DFT results

barium lanthanum niobium oxide (Ba2LaNbO6) (C2/m, no. 12) / r2SCAN / ε∞ (r2SCAN) 4.49
lithium nickel oxide (Li2NiO2) (P-3m1, no. 164) / r2SCAN+U, at 300 K with vibrations / mean atomic volume at T = 300 K including lattice vibrations from r2SCAN with a Hubbard U correction 8.50 Å^3/atom; vs measured: Li2NiO2 (Immm): volume 9.39 Å³/atom (diffraction)
holmium rhodium germanide (HoRh6Ge4) (P-6m2, no. 187) / r2SCAN, from the optical spectrum / Drude plasma energy ħω_p 3.15 eV
half-Heusler ZrPdSn / r2SCAN / lattice thermal conductivity along the most conductive direction at 300 K (r2SCAN) 15.15 W/m·K
lanthanum aluminum oxide (La2Al4O9) (Pbam, no. 55) / r2SCAN / ΔEf -3.40 eV/atom
tetragonal BiOBr / rev-vdW-DF2 / ΔEf -1.22 eV/atom; vs measured: formation enthalpy -297 kJ/mol
lanthanum gold telluride (La4AuTe3) (Cmmm, no. 65), temperature: 300 / Boltzmann equation in PET-OMat, on a structure that the potential relaxed and DFT didn't (remark: without scattering by electrons or spins; metallic, and in good metals electrons carry most of the heat; the lattice part leaves out scattering by electrons, so may be too high) / b-axis lattice thermal conductivity at 300 K (machine-learned interatomic potential, phonon BTE) 8.00 W/m·K / c-axis lattice thermal conductivity at 300 K from the Boltzmann transport equation with a machine-learned potential 8.34 W/m·K
scandium hafnium nitride (Sc2Hf3N4) (C2/m, no. 12) / r2SCAN / bulk modulus B0 210 GPa
ZrSiO4 (I41/amd), start: r²SCAN / G0W0 from r2SCAN / smallest vertical quasi-particle gap at the G₀W₀ level with an r²SCAN reference 7.64 eV / Eg,dir − Eg (G0W0 on r2SCAN) 0.29 eV
ordered Mg0.5Cd0.5Te0.75Se0.25 (Cm, no. 8) / r2SCAN+rVV10 / bulk modulus B0 43 GPa
barium indium phosphide (Ba3In2P4) (C2/c, no. 15) / r2SCAN / ΔEf -1.02 eV/atom
Ag2 Al1 B1 S4 (I-4, no. 82) / r2SCAN / mass per unit volume 4.25 g/cc / signed distance to the hull of all other phases (positive above) 28 meV per atom / E_coh per atom 4.03 eV/atom